Calculated properties

We ran HSE06 on tetragonal CuTiF6 (P4/mmm, tetragonal) and found that its calculated min. direct gap is 1.66 eV and its crystal density is 2.82 g/cc.

When tetragonal Mg2TiO4 (I4/mmm, tetragonal) is calculated with HSE06, the calculated min. direct gap is 3.62 eV.

We ran HSE06 on NiAs-type MnSe and found that its calculated min. direct gap is 2.65 eV. When MnSe (F-43m) is measured, the band gap is 3.4 eV (film).

When CuPS (Imm2) is calculated with HSEsol, the calculated min. direct gap is 1.05 eV and the crystal density is 4.15 g/cc.

When ilmenite-type AgSbO3 is calculated with HSE06, the calculated min. direct gap is 1.85 eV. In experiments on AgSbO3 (Fd-3m), the band gap is 2.3 eV (powder, spectroscopic ellipsometry).

When tetragonal La2ReO5 (I4/m, tetragonal) is calculated with HSE06, the calculated min. direct gap is 2.15 eV.

When RuP4 (C2221) is calculated with HSE06, the calculated min. direct gap is 1.97 eV. As measured, RuP4 (r, CdP4 type, P21/c) has a band gap of 0.38 eV (powder, 300 to 500 K, thermal gap, twice the resistivity activation energy, resistivity vs temperature).

We ran r2SCAN on wurtzite MgS and found that its calculated min. direct gap is 4.15 eV.

We ran HSE06+D3 on monoclinic NbS2Br2 (C2/m, monoclinic) and found that its calculated min. direct gap is 2.34 eV, its crystal density is 4.58 g/cc and its E_hull (compound itself excluded from the hull) is -76 meV atom⁻¹.

When PtS2 (Fd-3m) is calculated with HSE06, the calculated min. direct gap is 2.22 eV.

We ran HSE06 on tetragonal Li2ZnGe2Si2 (I-4, tetragonal) and found that its calculated min. direct gap is 1.16 eV.

We ran r2SCAN+U on triclinic Ba3La2Fe3O12 (P1, triclinic) and found that its calculated min. direct gap is 0.28 eV.

We ran HSE06 on NaMgNbO4 (Imma) and found that its calculated min. direct gap is 4.30 eV.

We ran HSE06 on rhombohedral BiSiTe3 (R-3, rhombohedral) and found that its calculated min. direct gap is 1.24 eV and its calculated band gap with SOC is 0.40 eV. Measurements on it find a band gap of 0.25 eV (infrared absorption edge).

We ran HSE06 on Rb3Cd2F7 (I4/mmm) and found that its calculated min. direct gap is 6.80 eV.

When KSbF6 (Cmcm) is calculated with PBE, the calculated min. direct gap is 5.33 eV.